- Ge3Si5 [Pmm2], Sn substituting for Ge (site 1 of 3), 1 in 12: PBEsol unit cell dimension a 3.922 Å, b-axis length 3.935 Å, lattice constant c 11.10 Å, doped-site bond distance d_avg, averaged over the 4 nearest neighbours 2.547 Å, ΔV_atom/V_atom 1.429 %
- ordered Al0.5Ga0.5As [Cm]: r²SCAN+rVV10 calculated largest energy gap near the Fermi level 1.309 eV, calculated HOMO-LUMO gap 1.309 eV
- Ag4TiS4 [I-42m], (100) surface, 11.8 Å film: PBEsol calculated lowest direct bandgap 0.907 eV
- ordered Mg0.25Zn0.75O [P3m1], (11-20) facet, 6.5 Å thick: PBE+D3(BJ) (remark: doubtful: it includes the strain energy of another functional's geometry) specific surface energy 1.54 J/m^2
- Ti2CoCu [P21/m]: r2SCAN (remark: doubtful: it includes the strain energy of another functional's geometry) formation energy from the elements -0.06 eV per atom
- Cu3PtAl12 [Im-3m]: EAM (force field) transverse sound velocity v_t of the polycrystalline aggregate 2.972 km s⁻¹, Debye temperature (elastic) 396.6 K
- PdNiSi4 [R-3m], Ni_Si[0] (10-fold site), 24 atoms/cell: PBE D(E) averaged from about 0.4 eV below to about 0.4 eV above E_F 0.303 states/eV per atom
- CrNbO4 [I41md]: PBEsol magnetic moment per atom 0.50 μB per atom
- In2CS [R3m], v_C[0], 28 atoms/cell: PBEsol average outward breathing displacement of the defect's nearest neighbours 0.012 Å, largest atomic shift in the host crystal 0.774 Å
- CoNiGeSi, (001)-oriented film, thickness: approx. 9 Å, indexing: ordered cell, substitution: Ru for outermost Co: PBE D(E) averaged from about 0.2 eV below to about 0.2 eV above E_F 0.421 states/eV per atom
- Zr2TaC3 [P-3m1], (10-10) surface, 11.2 Å film: PBEsol specific surface energy 3.66 J/m^2
- CoNi2Si6 [Immm]: PBEsol D(E) averaged from about 0.4 eV below to about 0.4 eV above E_F 0.171 states/eV per atom
- Zn3SiSe [P3m1], 2D sheet, number of layers: 1: r²SCAN+D3(BJ) (remark: doubtful) work function 4.62 eV
- Y3In3GaAlN8 [C222]: SevenNet-l3i5+D3(BJ) (machine-learned potential) (remark: doubtful: the cell and its end members may not have kept one structure) enthalpy of mixing ΔH_mix from the C222 end members Y3In4AlN8 and Y3Ga4AlN8 21.21 meV per atom
- Co2AlBi [P2_1], (001) facet, 5.0 Å thick: PBE specific surface energy 0.74 J/m^2
- ordered Zr0.5Ti0.5N [Pmmn], v_Ti[0], pure-element reservoirs, 32-atom supercell: PET-OMAD-S (machine-learned potential) defect formation energy 3.66 eV
- RuNi [R-3m], (10-10) facet, 3.8 Å thick: r2SCAN work function 4.70 eV
- ordered AlSe0.5S0.5, 2D sheet: revPBE+D3(BJ) (remark: doubtful) ionization potential 5.87 eV
- ordered TiW0.5Mo0.5Si2 [Pmm2], Sb_Si (next to 2 Mo, 6 Si, 3 Ti and 1 W), 25% Sb substitution: r2SCAN D(E) averaged from about 0.4 eV below to about 0.4 eV above E_F 0.540 states/eV per atom
- diamond cubic Si [Fd-3m], (111) surface, 15.8 Å film, hydrogen-capped: HSEsol calculated band-gap energy 1.48 eV [experiment: bulk Si (diamond cubic, Fd-3m): band gap 1.1 eV]
- InGaAl2O6 [R3]: PBE formation energy from the elements -2.26 eV per atom
- ordered WSe1.5S0.5 [Cm]: r2SCAN conduction-band effective mass 0.55 m_0
- orthorhombic NiGe [Pnma], (100) surface, 5.3 Å film: LDA D(E) averaged from about 0.2 eV below to about 0.2 eV above E_F 0.527 states/eV per atom
- Al2Si2O7 [C2/c]: r2SCAN unit cell dimension a 6.906 Å, b-axis length 7.654 Å, lattice constant c 9.401 Å, calculated density 3.190 g/cm3, mean nearest-neighbour distance 1.642 Å, β (conventional cell) 111.5 deg [experiment: Al2Si2O7 (metakaolinite): density 2.6 g/cm³ (298 K)]
- ordered PtS0.4Se1.6 [P1], Pt_Se[0] (site 8 of 8), 30 atoms/cell: rVV10 D(E) averaged from about 0.4 eV below to about 0.4 eV above E_F 0.198 states/eV per atom
- KNaH2 [P4/mmm]: optB88-vdW volume 18.5 Å³/atom
- Y2Ni2Al [Immm]: PET-OMat-S (machine-learned potential) formation energy from the elements -0.56 eV per atom
- Sc2AlN3 [C2/m], (100) facet, 13.8 Å thick: LDA specific surface energy 3.32 J/m^2
- GaNbO4 [I-4m2], (100) facet, 7.6 Å thick: HSE06@PBE calculated band-gap energy 4.91 eV
- TaWMo2 [Cmm2], (010) facet, 11.4 Å thick: PW91 calculated band-gap energy 0.00 eV
- ordered Cs0.5Rb0.5I [R-3m], (11-20) facet, 10.8 Å thick: revPBE electron affinity (EA) 0.93 eV
- BiSbTe3 [P2/m]: PBEsol+D3 (remark: doubtful: it includes the strain energy of another functional's geometry) formation energy from the elements -0.17 eV per atom